Compound	Symmetry	Case	observed	Theory	Remark	Result
PtMn	P4/mmm, tetragonal	biaxially strained by +2.25% in the (110) plane	unstrained PtMn (P4/mmm): band gap = 0 eV (metallic, no gap)	PBEsol+SOC	-	calculated band gap 0.00 eV
ordered In₀.₂₅Al₀.₇₅As	Pmm2, orthorhombic	lattice parameters set to InAl₃P₄ values	-	rev-vdW-DF2	-	calculated band gap 1.14 eV
PNO	P3₂, trigonal	-	PNO (alloy, I-42d): formation enthalpy = -371.7 kJ/mol (298 K, high-temperature solution calorimetry in sodium molybdate melt)	r2SCAN+D4	-	formation energy -1.31 eV per atom
BaCdF₄	Cmc2₁, orthorhombic	-	-	r2SCAN+D3(BJ)-ATM	-	electron effective mass 0.59 electron masses
Co₃Ag₂Ni	C2/m, monoclinic	-	-	PET-OMat-S (machine-learned potential)	-	formation energy 0.32 eV per atom
ordered Sn₀.₅Ge₀.₄Si₀.₁	Imm2, orthorhombic	external pressure of 2 GPa	-	PET-OMat-S (machine-learned potential)	-	lowest optical phonon at the zone centre (negative if imaginary) 31.86 cm⁻¹
ordered YNiGe₀.₅Si₀.₅	P6̄m2, hexagonal	-	-	r2SCAN	doubtful: it relaxed to a cell whose proportions differ from the given one's by over 8%	elastic constant C33 112.3 GPa; elastic constant C44 52.63 GPa; Poisson's ratio (Hill average) 0.324; longitudinal speed of sound in a polycrystal 5.284 km/s; transverse speed of sound in a polycrystal 2.695 km/s; elastic Debye temperature 340.3 K
MgOCl	C2/m, monoclinic	-	-	r2SCAN+D3(BJ)	-	lowest optical phonon at the zone centre (negative if imaginary) -158.4 cm⁻¹